DFT results

Crystal & Symmetry & System & Theory & Remark & Atomic volume [Å3/atom] & measured \\
\hline
ZrAuZn2 & P4/mmm & - & optB88-vdW & - & 18 & - \\
rock salt zirconium(III) nitride & Fm-3m & uniaxially strained by -3% along [111] & PET-OMAD-S (machine-learned potential) & - & 12 & unstrained ZrN (Fm-3m): volume 11.99 Å³/atom (diffraction) \\
InGa$_4$AsN$_3$Sb & Cm & - & PET-OMAD-S (machine-learned potential) & - & 17 & - \\
RbGaC$_2$O$_6$ & R-3 & - & optB86b-vdW & - & 13 & - \\
Ti$_5$Rh$_3$ & Im-3m & - & r2SCAN & - & 15 & - \\
ScNi$_2$Si$_2$ & I4/mmm & - & SCAN & - & 14 & - \\
Au$_2$AgZn & P4/mmm & under 3 GPa pressure & HISS & - & 16 & - \\
Sr$_2$CdH$_6$ & Fm-3m & - & LDA & - & 12 & - \\
C & Fd-3m & -2.4% uniaxial strain along [111] & LDA & - & 5 & unstrained C (Fd-3m): volume 5.67 Å³/atom (diffraction) \\
NbSn$_2$ & I4/mcm & - & OFR2 & - & 22 & NbSn2 (Fddd): volume 22.12 Å³/atom (diffraction) \\
Rh$_2$CoNi & C2/m & - & PBEsol & - & 12 & - \\
SrCa2Ga & P4/mmm & - & PBEsol & - & 34 & - \\
W$_2$Co$_3$Al & Cmmm & - & EAM (force field) & - & 14 & - \\
Ba$_2$HfZrN$_4$ & I-4 & - & OFR2 & - & 19 & - \\
scheelite-type ScVO4 & I41/a & - & HSE06 & - & 10 & ScVO4 (I41/amd): volume 11.72 Å³/atom (diffraction) \\
CaAl$_2$Cu$_4$ & I4/mmm & - & PET-OMAD-S (machine-learned potential) & - & 15 & - \\
Mg$_2$AuGaSe$_4$ & I-42m & under 8 GPa pressure & MN15 & - & 23 & - \\
strontium monoxide & P6$_3$/mmc & - & rigid-ion Morse (force field) & - & 17 & SrO (Fm-3m): volume 14.99 Å³/atom (diffraction) \\
Sr2PtPd3 & R-3m & +1.6% biaxial strain in the (10-10) plane & r2SCAN+SOC & - & 20 & - \\
4H-carborundum & P6$_3$mc & - & Tersoff (force field) & - & 10 & SiC (24-layer polytype, R3m): volume 10.37 Å³/atom (diffraction) \\
CdMgS$_2$ & P4/mmm & - & WC & - & 19 & - \\
Ti5Mo3 & Cmmm & - & PBEsol & - & 16 & - \\
InScTi$_2$Ag$_2$ & I4mm & - & HISS & doubtful & 19 & - \\
K$_2$SnBr$_4$ & C2/m & - & LDA & - & 32 & - \\